Calculated properties

| compound | symmetry | system | functional | remark | result | measured |
|---|---|---|---|---|---|---|
| tetragonal Y₂MgCu₃Ge₄ | P4̄m2 | - | r2SCAN | - | K/G 2.79; shear sound velocity 2.31 km/s | - |
| rhombohedral manganese diselenide | R3̄m | - | r2SCAN with spin–orbit coupling | - | orbital moment per Mn atom for M ∥ [−0.08 −0.04 1] 0.029 μ_B; orbital moment per Se atom for M ∥ [−0.08 −0.04 1] 0.019 μ_B; orbital moment per Mn atom for M ∥ [0.29 1 0] 0.026 μ_B; orbital moment per Se atom for M ∥ [0.29 1 0] 0.017 μ_B | - |
| hexagonal chromium nitride | P6̄m2 | - | r2SCAN | - | Weiss temperature 475 K | - |
| tetragonal Cu₂MnAlSe₄ | I4̄2m | - | r2SCAN with spin–orbit coupling | - | manganese orbital moment m_orb for S ∥ c 0.018 μ_B; selenium orbital moment m_orb for S ∥ c 0.006 μ_B; orbital magnetic moment of manganese with spins along the a axis 0.015 μ_B; orbital magnetic moment of selenium with spins along the a axis 0.006 μ_B | - |
| monoclinic K₂C₂O₄·H₂O | C2/c | holes | HSE06 with spin–orbit coupling | The holes are so heavy that they may hop rather than move in bands, which the calculation assumes | maximum power factor divided by relaxation time at room temperature 5.9 ×10¹⁰ W/(m K² s) | - |
| orthorhombic germanium monoxide | Pca2₁ | N_O, in the growth that favours it most | r2SCAN+rVV10 with HSE06 band edges | further charges may be stable | E_form (EF at midgap) 0.99 eV | - |
| Ni₆₁Al₂₅Nb₉Ta₅ metallic glass | - | - | r2SCAN | a learned potential made the glass; the density missed its lab check | Young's modulus 118.709 GPa; mean coordination by solid-angle shells 12.180; mean bond length by solid-angle shells 2.59 Å | - |
| rhombohedral magnesium sulfide | R3m | holes | HSE06 with spin–orbit coupling | - | maximum power factor divided by relaxation time at room temperature 8.8 ×10¹⁰ W/(m K² s); maximum power factor divided by relaxation time at 600 K 29 ×10¹⁰ W/(m K² s); maximum power factor divided by relaxation time at 900 K 50 ×10¹⁰ W/(m K² s) | - |
| tetragonal ScCo₂IrB | P4/mmm | - | r2SCAN | - | iridium electric field gradient (Vzz) -25.6 ×10²¹ V/m²; ηQ(Ir) 0.00; Ir NQCC (absolute value) 506 MHz; Ir NQR frequency ν_NQR (highest line) 253 MHz | - |
| ullmannite-type BiIrSe | - | V_Se | DD-RSH-CAM | - | (+2/+1) CTL above the VBM 0.13 eV; (+2/+1) CTL below the CBM 0.87 eV; (+1/0) CTL above the VBM 0.16 eV; (+1/0) CTL below the CBM 0.84 eV | - |
| TiMn₂ Laves phase | - | - | PBE0 | - | E_f 0.07 eV per atom | formation enthalpy -87 kJ/mol, or -0.3 eV per atom (at 298 K, by drop calorimetry) |
| monoclinic Ag₂HgSnTe₃S | Cm | - | r2SCAN+rVV10 | - | rms displacement of Ag along the a axis at 298 K 0.206 angstrom; b-axis RMS displacement of Ag at 298 K 0.206 angstrom; root mean square atomic displacement (Ag, ∥ c, 298 K) 0.214 angstrom; rms displacement of Hg along the a axis at 298 K 0.203 angstrom; b-axis RMS displacement of Hg at 298 K 0.179 angstrom; root mean square atomic displacement (Hg, ∥ c, 298 K) 0.180 angstrom | - |
| monoclinic FeNi₂Pt₈ | C2/m | - | r2SCAN with spin–orbit coupling | - | orbital moment per Fe atom for M ∥ [−0.12 0 1] 0.071 μ_B; orbital moment per Ni atom for M ∥ [−0.12 0 1] 0.023 μ_B; orbital moment per Fe atom for M ∥ [0.87 0 1] 0.069 μ_B; orbital moment per Ni atom for M ∥ [0.87 0 1] 0.033 μ_B | - |
| Ba2HfTiO6 | P4mm | Fe on Hf's site, in the growth that favours it most | r2SCAN with HSE06 band edges | - | defect formation energy at the valence band maximum (q = +2) -1.24 eV; defect formation energy at the valence band maximum (q = +1) -0.55 eV; defect formation energy at the valence band maximum (q = 0) 0.76 eV; defect formation energy at the valence band maximum (q = -1) 2.13 eV; defect formation energy at the valence band maximum (q = -2) 5.26 eV | - |
| trigonal WMo₂Se₂S₄ | P3m1 | free carriers (electrons) | HSE06 with spin–orbit coupling | - | peak τ-scaled power factor σS²/τ at room temperature under the constraint abs(S) ≥ 100 μV K⁻¹ 5.7 ×10¹⁰ W/(m K² s); peak τ-scaled power factor σS²/τ at 600 K under the constraint abs(S) ≥ 100 μV K⁻¹ 11 ×10¹⁰ W/(m K² s); peak τ-scaled power factor σS²/τ at 900 K under the constraint abs(S) ≥ 100 μV K⁻¹ 20 ×10¹⁰ W/(m K² s) | - |
| rhombohedral As₂Te₂S | R3̄m | - | r2SCAN with spin–orbit coupling | The undoped crystal's own electrons and holes change the coefficient by 10 μV/K or more up to 10¹⁸ per cm³ at 600 K and up to 10¹⁹ at 900 K, and the second set's often at heavier doping and lower temperature too. Those values hang on the gap, and on giving electrons and holes the same relaxation time. r2SCAN usually makes a gap too narrow. HSE06 gives these bands a gap of 0.81 eV | thermoelectric power of the undoped crystal at room temperature -367 μV K⁻¹ | - |
| rhombohedral Rb₃Sr₃IrO₈ | R3̄m | - | r2SCAN | - | iridium electric field gradient (Vzz) -1.57 ×10²¹ V/m²; ηQ(Ir) 0.00; Ir NQCC (absolute value) 30.9 MHz; Ir NQR frequency ν_NQR (highest line) 15.4 MHz | - |
| Co2Ni8Pd | C2/m | - | r2SCAN with spin–orbit coupling | - | orbital moment per Co atom for M ∥ [0.71 0 1] 0.087 μ_B; orbital moment per Pd atom for M ∥ [0.71 0 1] 0.023 μ_B; Co orbital moment for magnetization along the b axis 0.080 μ_B; Pd orbital moment for magnetization along the b axis 0.023 μ_B | - |
| trigonal Ba₆AgP₂ | P3̄1m | - | r2SCAN+rVV10 | - | ηQ(Ba) 0.42; silver electric field gradient (Vzz) 1.28 ×10²¹ V/m²; ηQ(Ag) 0.00 | - |
| monoclinic Li₉SrCd₃ | C2/m | - | r2SCAN | - | ηQ(Sr) 0.27 | - |
| orthorhombic Ag₃PdF₈ | C222 | - | r2SCAN | - | Curie temp. 22 K; T_MFA 31 K; Weiss temperature 31 K; magnon band width 24 meV | - |
| La2Y3Sc | C2/c | - | r2SCAN | - | lanthanum electric field gradient (Vzz) 13.3 ×10²¹ V/m²; ηQ(La) 0.08; La NQCC (absolute value) 66.4 MHz; La NQR frequency ν_NQR (highest line) 14.2 MHz; scandium electric field gradient (Vzz) 0.65 ×10²¹ V/m²; ηQ(Sc) 0.73 | - |
| triclinic RbY₆C₂Br₁₂ | P1̄ | - | r2SCAN+rVV10 | - | E_f -1.90 eV per atom | - |
| V5Mn3 | P4/mmm | - | r2SCAN with spin–orbit coupling | - | magnetic anisotropy constant K -0.046 MJ/m³; MCA energy -0.0036 meV per magnetic atom | - |
| Bi2MnRhO8 | Cmmm | - | r2SCAN | - | 66 component of the elastic stiffness tensor in Voigt notation 24.1 GPa | - |
| monoclinic BaCrTeO₆ | C2 | - | r2SCAN | - | per-axis rms displacement of Ba atoms from equilibrium at 0 K 0.039 angstrom; per-axis rms displacement of Cr atoms from equilibrium at 0 K 0.039 angstrom; per-axis rms displacement of Te atoms from equilibrium at 0 K 0.031 angstrom; per-axis rms displacement of O atoms from equilibrium at 0 K 0.058 angstrom | - |
| monoclinic WO₂(TeO₃) | Cc | - | r2SCAN | - | hole-polaron mass m_pol 2.6 m₀ | - |
| triclinic Y₆IrBr₁₀ | P1̄ | - | r2SCAN+rVV10 | - | iridium electric field gradient (Vzz) 50.8 ×10²¹ V/m²; ηQ(Ir) 0.08; Ir NQCC (absolute value) 1003 MHz; Ir NQR frequency ν_NQR (highest line) 502 MHz | - |
| AuVI6 | C2/m | 197Au Mössbauer spectrum | r2SCAN+rVV10 | - | Au quadrupole splitting 0.59 mm/s; gold electric field gradient (Vzz) 5.57 ×10²¹ V/m²; ηQ(Au) 0.02 | - |
| cubic Sc₂Ni₆B | Fm3̄m | - | r2SCAN | - | K0 176 GPa | - |
| orthorhombic LaPdAu₂ | Cmcm | - | r2SCAN | - | gold electric field gradient (Vzz) -5.49 ×10²¹ V/m²; ηQ(Au) 0.95; Au NQCC (absolute value) 72.6 MHz; Au NQR frequency ν_NQR (highest line) 41.5 MHz | - |
| R-3m SrZrN2(10-14) on I-42d CuPN2(110) | - | - | r2SCAN+rVV10 | - | interfacial dipole shift -2.55 eV | - |